cubic perovskite CsCaF3 in Pm-3m / r2SCAN+rVV10 / bulk modulus B$_{0}$: 58 GPa; vs experiment: bulk modulus = 50.9 GPa (from measured elastic constants)
rhombohedral RbZn$_{2}$(BO$_{3}$)Cl$_{2}$ in R32, no. 155 / r2SCAN+rVV10 / bulk modulus B$_{0}$: 36 GPa
CsRbF2 in Fd-3m / r2SCAN meta-GGA / bulk modulus B$_{0}$: 28 GPa
monoclinic SrTiGeO$_{5}$ in C2/c, no. 15 / r2SCAN meta-GGA / bulk modulus B$_{0}$: 127 GPa
orthorhombic Lu$_{2}$Ni$_{2}$In in Cmmm, no. 65 / r2SCAN meta-GGA / bulk modulus B$_{0}$: 92 GPa
Heusler Fe$_{2}$VSi, spin-restricted / DFT (PBE) / bulk modulus B$_{0}$: 250 GPa
CeRu2P2 in I4/mmm / r2SCAN meta-GGA / bulk modulus B$_{0}$: 140 GPa
Y3ZrRh4 in P4/mmm / r2SCAN meta-GGA / bulk modulus B$_{0}$: 128 GPa
tetragonal Gd$_{2}$MgAu$_{2}$ in P4/mbm, no. 127 / r2SCAN meta-GGA / bulk modulus B$_{0}$: 77 GPa
rhombohedral Tl$_{4}$SnTe$_{3}$ in R$\bar{3}$m, no. 166 / r2SCAN+rVV10 / bulk modulus B$_{0}$: 27 GPa
tetragonal MnGe$_{2}$ in I4/mcm, no. 140 / r2SCAN meta-GGA / bulk modulus B$_{0}$: 88 GPa
BaCu2P4 in Fddd / r2SCAN meta-GGA / bulk modulus B$_{0}$: 81 GPa